Computed values

- ScTiAg4Al2 (P4/mmm): DFT-r2SCAN volume per atom 17 Å³/atom
- B-type O3Y2: DFT-PBEsol volume per atom 13 Å³/atom [observed: O3Y2 (Ia-3): volume 14.87 Å³/atom (diffraction)]
- Al2N4SiZn (I-42m, No. 121): DFT-HSE06 volume per atom 10 Å³/atom
- beta-N4Si3 (P63/m, No. 176), (0001) plane strained biaxially by +1.5%: TM volume per atom 11 Å³/atom [observed: unstrained N4Si3 (P63/m): volume 10.39 Å³/atom (150 K, diffraction)]
- Cs3Nb2BiO9 (P-3m1): DFT-r2SCAN volume per atom 15 Å³/atom
- Al2SrTe4 (I422, No. 97), (001) plane strained biaxially by -1.5%: r2SCAN-L volume per atom 33 Å³/atom
- ordered Hg0.5Zn0.5Se (R3m, No. 160): DFT-HSE06 volume per atom 26 Å³/atom
- Cd3O5Sr2 (Immm, No. 71): PET-OMat-S (machine-learned potential) volume per atom 16 Å³/atom